DFT results

* orthorhombic beryllium cadmium zinc telluride BeCd2Zn2Te5 in Imm2, orthorhombic: DFT (PBEsol) cell volume per atom 29.0 Å³ per atom
* trigonal In3Ga3P4As2 in P3m1, trigonal: optB88-vdW (remark: doubtful: it includes the strain energy of another functional's geometry) heat of formation -0.25 eV atom⁻¹
* monoclinic osmium indium oxide OsInO4 in P21/c, monoclinic: DFT (PBEsol) cell volume per atom 11.7 Å³ per atom
* tetragonal ordered CdS0.5Te0.5 in I41/amd, tetragonal: LAK heat of formation -0.54 eV atom⁻¹
* YZr2N3 in P-3m1: vdW-DF2 incompressibility 195 GPa
* orthorhombic LiSb3O4Cl2 in Amm2, orthorhombic, +3% (100) biaxial strain: PBE0 computed minimum direct band gap 4.098 eV, strain energy per atom 10.91 meV/atom, mean in-plane normal stress in the tension-positive convention 3.219 GPa
* LaYSe3 in Pnma: PET-OMat-S+D3(BJ) (machine-learned potential) heat of formation -1.99 eV atom⁻¹
* hexagonal vanadium iron antimonide VFeSb in P63/mmc, hexagonal, -1.5% [1-100] uniaxial strain: MS-PBEl (remark: doubtful) spin polarisation of the electronic states near the Fermi level 22.42 %, largest atomic spin magnetic moment 1.075 Bohr magnetons
* orthorhombic TaIr5 intermetallic in Cmmm, orthorhombic, -0.75% (001) biaxial strain: DFT (PBEsol) cell volume per atom 14.4 Å³ per atom
* ScGaAl2N4 in P3m1: r2SCAN meta-GGA lowest zone-center optical phonon frequency (negative if imaginary) 115.0 cm^-1, Tr(κL)/3 at room temperature 73.18 W/mK, lattice contribution to the thermal conductivity normal to the c axis at room temperature 93.40 W/mK, c-axis κ_lat at room temperature 32.73 W/mK, κl,avg (300 K, no isotope scattering) 74.85 W/mK
* hexagonal barium nickel arsenide BaNiAs in P-6m2, hexagonal: r2SCAN meta-GGA DOS within ~0.2 eV of EF 0.912 states/eV per atom, mean Fermi speed 3.055 10⁵ m/s
* orthorhombic ordered TiGe0.5Si0.5 in Amm2, orthorhombic: HSE06 hybrid DFT DOS within ~0.4 eV of EF 0.305 states/eV per atom
* CsKPbF6 in P3m1, -3% biaxial strain in the (0001) plane, other dimensions held: DD-RSH-CAM computed bandgap 8.98 eV
* Cs3AuO in Pm-3m: DFT (PBEsol) cell volume per atom 37.7 Å³ per atom; vs lab value: Cs3AuO (P63/mmc): volume = 37.49 Å³/atom (diffraction)
* trigonal HgBe3Se3Te in P3m1, trigonal: HSE06 hybrid DFT lowest zone-center optical phonon frequency (negative if imaginary) 16.57 cm^-1
* Mg6La4AgAu in Fmm2: DFT (PBEsol) θD from elastic constants 222.2 K
* tetragonal ordered ZnS0.25Se0.75 in I-42m, tetragonal, +1% [001] uniaxial strain: MGGAC computed minimum direct band gap 2.787 eV
* L12 titanium trialuminide in Pm-3m, cubic: DFT-LDA cell volume per atom 14.9 Å³ per atom
* orthorhombic ordered Mg0.75Cd0.25F2 in Immm, orthorhombic: DFT (PBEsol) largest normal-mode wavenumber at the simulation cell's Brillouin-zone center 514.5 cm^-1, alloy formation enthalpy from the P42/mnm parent compounds MgF2 and CdF2 22.75 meV/atom
* Ca2SrO3 in P-3m1: r2SCAN meta-GGA heat of formation -3.14 eV atom⁻¹
* K3LiO2 in Ibam: HSE06 hybrid DFT (remark: without LO-TO splitting) highest Γ-point phonon frequency 612 cm^-1
* W2N in Pnnm: optB88-vdW computed bandgap 0.00 eV
* stannite Cu2ZnGeTe4: r2SCAN+SOC (remark: doubtful: it includes the strain energy of another functional's geometry) heat of formation -0.22 eV atom⁻¹
* cubic germanium tetrafluoride in I-43m, cubic, at 3 GPa: MACE-MPA-0+D3(BJ) (machine-learned potential) (remark: without LO-TO splitting) highest Γ-point phonon frequency 688 cm^-1
* tetragonal WPd2Ag intermetallic in P4/mmm, tetragonal: HSE06 hybrid DFT θD from elastic constants 312.6 K
* trigonal Ag3AuInSn intermetallic in P3m1, trigonal, constrained to the Pd3AuInSn lattice: DFT (PBEsol) c-axis resistivity–mean free path product 12.13 10⁻¹⁶ Ω m²
* YRh2NiB in P4/mmm: r2SCAN meta-GGA lattice parameter a 4.180 angstrom, unit cell dimension c 3.973 angstrom, calculated density 8.714 g/cc, mean NN distance 2.207 angstrom
* tetragonal calcium nickel phosphide Ca2Ni3P4 in P-4m2, tetragonal: r2SCAN meta-GGA ab-plane electron-phonon resistivity at room temperature 23.94 μΩ-cm, ρph(300 K) along c 25.10 μΩ-cm, λep 0.343, 300 K electron mean free path 6.715 nm
* trigonal Ta2V2CN in P-3m1, trigonal: r2SCAN meta-GGA calculated density 11.11 g/cc, mean NN distance 2.094 angstrom, lattice parameter a 3.015 angstrom, unit cell dimension c 9.300 angstrom, mean bond length between the V site and its 3 nearest neighbours 2.029 angstrom
* monoclinic Ga2AlB3N2As4 in Cm, monoclinic: HSE06 hybrid DFT cell volume per atom 14.5 Å³ per atom
* rhombohedral strontium bismuth zirconium oxide SrBi2ZrO6 in R3, rhombohedral, at 4 GPa: r2SCAN+D3(BJ) cell volume per atom 14.9 Å³ per atom
* orthorhombic zinc diarsenide in Pna21, orthorhombic: SCAN+rVV10 computed minimum direct band gap 1.343 eV; vs lab value: ZnAs2 (P21/c): band gap = 0.9 eV (298 K)